Task: estimate the DFT (PBEsol) result for copper replacing nickel (Cu(Ni)) (next to 4 Ni and 8 Ru) in Ru3CoNi4 in No. 10 (1-in-16 replacement).
Answer: DOS within ~0.4 eV of EF 1.387 states/eV per atom, spin polarisation in the vicinity of the Fermi level -17.56 %, M_tot per cell 11.61 μ_B and maximum spin magnetic moment on a single atom 1.762 μ_B

Q: What does DFT (PBE) give for a neutral scandium vacancy (V(Sc)) (site 1 of 2) in Sc4In3N7 in No. 12 (supercell of 42 atoms)?
A: The maximum spin magnetic moment on a single atom is 0.245 μ_B.

Q: What does PBE+D3(BJ) give for a neutral Mo vacancy (site 1 of 4) in Mo4SSe7 in P3m1 (36-atom cell)?
A: The avg. 1NN radial relaxation around the defect (+ outward, − inward) is 0.031 Å and the maximum displacement of a host atom from its unrelaxed position is 0.178 Å.

Q: What does PW91 give for tin replacing gallium (Sn(Ga)) in YGa2 in No. 191 (x_Sn = 25%)?
A: The DOS within ~0.4 eV of EF is 0.356 states/eV per atom.

Task: estimate the DFT (PBEsol) result for a Li2NbBiO6(11-20) slab in No. 148 (5.2 Å slab).
Answer: ionisation energy 6.76 eV

Task: estimate the DFT-LDA result for NiPS3 in No. 12 (remark: not the ground state).
Answer: magnetic moment 0.00 Bohr magnetons per atom

Task: estimate the DFT-LDA result for wurtzite GaAs.
Answer: unit-cell edge length a 3.969 Å, c lattice constant 6.544 Å, crystal density 5.382 g/cm3, average distance from each atom to its closest neighbor 2.435 Å and closest atom–atom distance 2.435 Å
Experiment gives it a = 3.989, c = 6.564 Å (powder). Experiment gives GaAs (cubic, F-43m) a density of 5.3 g/cm³ (single crystal).

Q: What does PET-OMAD-S (machine-learned potential) give for tin replacing aluminum (Sn(Al)) in ordered Al0.25Ga0.75Sb in No. 215 (1-in-4 replacement)?
A: The substitution energy E_sub is 0.34 eV.

Q: What does SCAN give for an Al3Sb2P(110) slab in No. 36 (12.5 Å slab)?
A: The electron affinity is 3.89 eV.

Task: estimate the DFT (r2SCAN) result for a neutral single vacancy (V(Ti)) (14-fold site) in Ti in No. 191 (supercell of 36 atoms).
Answer: DOS within ~0.4 eV of EF 1.049 states/eV per atom

Q: What does DFT (PBE) give for a neutral Cs vacancy in hexagonal CsMgCl3 in P63/mmc (30-atom cell) (remark: doubtful: the moment doesn't fit the electron count, so bands are partly filled on this k-mesh)?
A: The M_tot per cell is 0.749 μ_B and the maximum spin magnetic moment on a single atom is 0.041 μ_B.

Task: estimate the PBE0@PBE result for a 2D sheet of orthorhombic Sb2Se3 (1 monolayer).
Answer: ionisation energy 5.88 eV
Experimentally, Sb2Se3 (orthorhombic, Pbnm setting, Pnma) has an ionisation energy of 5.13 eV ((100) face, XPS valence band edge and secondary electron cut-off).

Task: estimate the HSE06@PBE result for a zincblende AlAs(110) slab (4.1 Å slab).
Answer: computed band gap 2.66 eV
When bulk AlAs (F-43m) is measured, the band gap is 2.2 eV (298 K).

Q: What does DFT (PBE) give for CuAu-ordered GaAs0.5Sb0.5?
A: The unit-cell edge length a is 4.236 Å and the c lattice constant is 6.000 Å.

Task: estimate the DFT (r2SCAN) result for a neutral Se-on-Te antisite in GeSb2Se2Te2 in R-3m (28-atom cell, from the pure elements) (remark: doubtful: the cells may differ in a second way, such as a distortion that only some of them made, so their differences needn't come from the stated change).
Answer: ΔEf -0.06 eV

Q: What does DFT-LDA give for a PdTeSe(001) slab in No. 12 (17.3 Å slab) (remark: doubtful: it includes the strain energy of another functional's geometry)?
A: The surface energy γ is 0.52 J/m².